{"compound": "TaKO₃", "space_group": "Pm-3m", "system": "started as P4mm", "method": "r²SCAN", "calculated direct band gap [eV]": 3.238, "experimental value": "smallest direct gap = 4.35 eV (single crystal, spectroscopic ellipsometry)"}
{"compound": "OsRb₂O₂F₄", "space_group": "C2/m", "method": "HISS", "calculated direct band gap [eV]": 4.197}
{"compound": "KIBr₂", "space_group": "R-3m", "method": "WC+SOC", "calculated direct band gap [eV]": 1.841}
{"compound": "Ca₂BaI₆", "space_group": "R-3m", "method": "rVV10", "calculated direct band gap [eV]": 3.365}
{"compound": "Ti₂ZrGeO₈", "space_group": "I-4", "method": "HSE", "calculated direct band gap [eV]": 4.170}
{"compound": "HfPt4S10", "space_group": "C2/m", "method": "M06-SX", "calculated direct band gap [eV]": 2.118}
{"compound": "Ga2Sc2AlN5", "space_group": "R3m", "system": "at 9 GPa", "method": "DD-r2SCANH", "calculated direct band gap [eV]": 2.671}
{"compound": "Bi₂Mg₂NaRb", "space_group": "P4mm", "method": "B1WC", "calculated direct band gap [eV]": 0.873}